[mBEEF] Zr2Si (P31m), Ga_{Si} (site 1 of 2), 1/9 substitution: density of states within about 0.4 eV of the Fermi level = 0.827 states/eV per atom
[r²SCAN] V3PtN (C2/m): volume = 11.9 Å³ per atom
[sX-LDA] Sn3TeSe8 (R-3m) (remark: doubtful: the gap is so narrow that the bands may be crossed or inverted): calculated smallest direct gap = 0.882 eV
[DD-RSH-CAM] Y2MnSnO6 (R3), Bi substituting for Y (site 2 of 2), 1 in 8: calculated widest gap near the Fermi level = 4.888 eV, calculated gap between filled and empty levels = 4.888 eV, net spin moment of the cell = 20 μB, largest spin moment on one atom = 4.485 μB
[vdW-DF] Ti4SiC2Sb (P-6m2), (11-20) slab, 4.7 Å thick film: work function = 3.49 eV
[LDA] Sc4GaC2Sb (P-6m2): density of states within about 0.2 eV of the Fermi level = 0.378 states/eV per atom
[MACE-MPA-0 (machine-learned potential)] chalcopyrite CdSiAs2, Ag_{Si}, 1/8 substitution: substitution energy = 1.57 eV
[PBEsol] CsHSe (R3m), Sb_{Se}, 1/16 substitution: net spin moment of the cell = 1 μB
[r²SCAN] Mn2Ga2Sn (P-3m1), (10-10) surface, 3.8 Å film: mean distance to the nearest neighbour = 2.596 Å, distance between the film's outermost nuclei = 2.821 Å, shortest distance between two atoms = 2.561 Å
[HSE06] ordered In0.5Al0.5P (Aem2): calculated widest gap near the Fermi level = 2.244 eV, calculated gap between filled and empty levels = 2.244 eV; vs lab value: In0.5Al0.5P (zincblende random alloy, F-43m): smallest direct gap = 2.6 eV (film, low-temperature optical absorption)
[HSE06] CaY3 (P63/mmc): calculated band gap = 0.00 eV
[PBEsol] Zr2Ti2VN5 (R3m): density of states within about 0.4 eV of the Fermi level = 0.477 states/eV per atom